Computed values

## beta-mercuric iodide, scheme: MBD-FI, parts: molecules
PBE+MBD-FI results
PBE+MBD-FI volume per atom: 42.33 Å³/atom
E_latt (PBE+MBD-FI): 64.2 kJ/mol
measured: volume 40.75 Å³/atom (diffraction)